crystal, space group, case, theory, remark, result, expt.
rhombohedral Sn3Te4, R-3m, -, r2SCAN+rVV10, -, density 6.41 g/cm3; ΔE vs. competing phases 0 meV/atom; atomization energy per atom 3.13 eV per atom; total density of states (TDOS) at EF 0.56 per eV per atom, -
triclinic TiBa15P48, P1, -, r2SCAN+rVV10, -, density 3.77 g/cm3; ΔE vs. competing phases 58 meV/atom; atomization energy per atom 4.04 eV per atom, -
tetragonal YOF, P4/nmm, -, G₀W₀@r2SCAN, -, calculated Eg (G0W0) 7.37 eV, YOF (R-3m): band gap = 7.2 eV (powder)
cubic SnSc3B(210) surface, Pm-3m, -, r2SCAN, -, surface energy 1.78 J m-2, -
tetragonal Zn2CdMgTe4, I-42m, -, r2SCAN+rVV10, -, equilibrium crystal shape (ECS) elongation 1; flatness of the crystal's equilibrium form 1.02; largest {hkl} Wulff area fraction 63 %; area-weighted mean surface energy from the Wulff construction 0.42 J m-2; formation energy of a 5-nanometer particle -0.530 eV per atom; equilibrium crystal shape (ECS) sphericity Ψ 0.91, -
LiSr2ReN4, P21/m, -, r2SCAN+rVV10, -, bulk elastic modulus 87 GPa, -
hexagonal ZnTe (zinc telluride), P6_422, lithium atom occupying a zinc lattice site (Li_Zn), "the study of a defect (r2SCAN+rVV10, against HSE06's band edges)", -, formation energy of the dopant with the Fermi level at midgap -0.11 eV, -
monoclinic BiAg2CsS3, P2_1/c, -, r2SCAN+rVV10, -, density 5.92 g/cm3; ΔE vs. competing phases -1 meV/atom; atomization energy per atom 3.29 eV per atom, -
rhombohedral Mo3Se3Br, R-3, -, r2SCAN, -, shear modulus G 21 GPa; Young's modulus 53 GPa, -
tetragonal In7Ag16SbB8S32, I-4, -, HSEsol, -, magnetization M 0.00 μ_B/atom, -
orthorhombic Cu3PdLa2(100) surface, Pmma, -, r2SCAN, -, surface energy 1.17 J m-2, -
CaY2O4, Cmcm, -, r2SCAN, -, shear modulus G 53 GPa; Young's modulus 139 GPa, -
ZrWMo, Imma, -, RPBE, +1.56 eV and +1.56 eV on other faces, difference in energy of adsorption (H minus N) at the GGA-RPBE level 1.289 eV, -
tetragonal Zn4Zr3Mg, I4/mmm, -, r2SCAN, -, heat of formation -0.29 eV per atom, -
triclinic Sn8Al15CoO32, P1, -, HSE06, -, calculated band-gap energy 2.18 eV, -
monoclinic Au2Pd8Te(51-1) surface, C2/m, -, r2SCAN, -, work function φ 5.07 eV, -
GaTi2F9, P-3m1, -, r2SCAN, -, heat of formation -3.38 eV per atom, -
SrAs2S4, P1, -, r2SCAN, -, density 3.29 g/cm3; ΔE vs. competing phases 54 meV/atom; atomization energy per atom 3.54 eV per atom, -
cubic BiZr, Fm-3m, -, r2SCAN+rVV10, -, calculated band-gap energy 0.00 eV, -
trigonal BaZnO2 (barium zincate), P3_121, -, "G₀W₀@r2SCAN, before the exciton", -, "calculated QP gap Eg (G₀W₀, no e–h interaction) 4.39 eV", -
orthorhombic SnBaS3, P2_12_12_1, -, HSE06, -, magnetization M 0.00 μ_B/atom, -
tetragonal MnCeLi2O4, I-4m2, -, r2SCAN+U, -, heat of formation -2.63 eV per atom, -
orthorhombic FeSc3C4, Immm, -, r2SCAN, -, heat of formation -0.50 eV per atom, -
trigonal AgPd2Ba6, P-31m, -, r2SCAN, -, density 4.48 g/cm3; ΔE vs. competing phases 17 meV/atom; atomization energy per atom 2.94 eV per atom; total density of states (TDOS) at EF 0.58 per eV per atom, -
orthorhombic Sn2Mg3O7, Cmc2_1, -, r2SCAN, -, magnetization M 0.00 μ_B/atom, -
cubic TlHo3(211) surface, Pm-3m, -, r2SCAN, -, surface energy 1.15 J m-2, -
Zn4TeSe3, P-43m, -, HSE06+D3, -, magnetization M 0.00 μ_B/atom, -
tetragonal MgKAs(100) surface, P4/nmm, atoms: as cut, r2SCAN+rVV10, -, VBM depth below vacuum (semi-local functional) 4.12 eV; semilocal EA 2.30 eV, -
hexagonal Mo3TlTe3, P6_3/m, -, PBEsol, -, density 8.29 g/cm3, -
tetragonal Zn2Au6Cu, P4_2/mnm, -, r2SCAN, -, bulk elastic modulus 146 GPa, -
Cu6Zn3Al, P21/m, -, r2SCAN, -, V/N 12.3 Å^3/atom, -
orthorhombic HgAg2SiO4(010) surface, Fmm2, -, the study of adsorption in HSE06 (starting from r2SCAN's structures), -, ΔE_ads(CO) at the HSE06 level -0.99 eV, -